According to HSE06, BaCuAl$_2$ [#166] has a computed band gap of 0.0 eV.

According to PBEsol+DMFT, MoCu3 [Fm-3m] has a computed band gap of 0.0 eV.

At the HSE06 level, ErScO$_2$ [#166] shows a computed band gap of 0.0 eV.

According to HSE06, BaO [#176] has a computed band gap of 2.5 eV. Experiment gives BaO (rocksalt, Fm-3m) a band gap of 4.0 eV.

At the HSE06 level, Ba$_2$InSi$_3$ [#8] (constrained to the Ba$_2$InGa$_3$ lattice) shows a computed band gap of 0.0 eV.

At the PBEsol level, Sr$_4$Bi$_2$O [#139] (constrained to the Ca$_4$Bi$_2$O lattice) shows a computed band gap of 0.4 eV.

At the r²SCAN level, MoCo2 [Cmcm] (at 20 GPa) shows a computed band gap of 0.0 eV.

According to HSE06, CaGa2Sb2O7 [R32] has a computed band gap of 4.3 eV.

According to DD-PBE0, InAl$_3$P$_3$Sb [#25] ((001) biaxial strain, ε = +1.5%) has a computed band gap of 1.6 eV.

According to HSE12s, Ti$_3$NbMoAl$_3$ [#99] has a computed band gap of 0.0 eV.

According to RS-DDH+SOC, SrBi$_2$O$_4$ [#12] ([001] axis strained by +2%, remaining dimensions unchanged) has a computed band gap of 4.1 eV.

At the LDA (VWN) level, AgCuSn [#139] shows a computed band gap of 0.0 eV.

According to HISS+SOC, CoPtSi$_4$ [#123] (at 9 GPa) has a computed band gap of 0.0 eV.

According to HSE06, MgScNO [#51] has a computed band gap of 3.3 eV.

At the HSE06 level, SiC [P42/mnm] (+0.8% biaxial strain in the (001) plane) shows a computed band gap of 3.0 eV. As measured, unstrained SiC (α, P63mc) has a band gap of 3.03 eV.

At the HSE06 level, Ce$_2$O$_2$Te [#164] (remark: doubtful) shows a computed band gap of 1.9 eV. Experimentally, Ce2O2Te (I4/mmm) has an optical gap of 2.1 eV (roughly, at an unstated temperature, from a diffuse-reflectance Tauc plot, on a powder).

According to r2SCAN+rVV10, Y2Ni2Ga [Immm] (+1.5% biaxial strain in the (001) plane, other dimensions held) has a computed band gap of 0.0 eV.

At the HSE06 level, LiSbS [#12] (at 3 GPa) (remark: doubtful) shows a computed band gap of 0.3 eV.

At the HSE06 level, CaAgIn$_2$ [#160] shows a computed band gap of 0.0 eV.

According to r²SCAN, LaZnPO [R-3m] has a computed band gap of 1.4 eV. In experiments on LaZnPO (phase not stated), the optical gap is 1.7 eV (direct allowed; weak absorption tail below 3 eV, assigned with bulk data and calculations, optical absorption).

According to BLYP, Nb$_2$Mn$_3$Si [#166] has a computed band gap of 0.0 eV.

According to r²SCAN, Sr$_2$SbH [#129] has a computed band gap of 1.2 eV.

According to LDA, CaNi4O8 [R-3m] (-1.5% uniaxial strain along [0001]) has a computed band gap of 0.0 eV.

According to vdW-DF, Cd3HgS3Te [R3m] has a computed band gap of 0.3 eV.

At the AM05 level, Ag$_2$TlPO$_4$ [#121] shows a computed band gap of 1.8 eV.

According to HISS, K2PbSnCl6 [R3] has a computed band gap of 4.0 eV.

According to HISS+SOC, NaLiSn$_2$Cl$_6$ [#146] has a computed band gap of 4.9 eV.

At the HSE06 level, Ta$_2$Ni [#139] shows a computed band gap of 0.0 eV. When Ta2Ni (C16, I4/mcm) is measured, the band gap is 0 eV (a metal, no gap).

According to HSE06, CuHg$_2$GaS$_4$ [#82] (constrained to the CuHg$_2$GaSe$_4$ lattice) has a computed band gap of 0.6 eV.

At the r²SCAN level, Rh$_2$InSn [#123] shows a computed band gap of 0.0 eV.

According to HSE06, Sr$_4$CdS$_5$ [#139] has a computed band gap of 2.5 eV.

According to r2SCAN+D3(BJ), BiSbTe$_3$ [#8] has a computed band gap of 0.4 eV.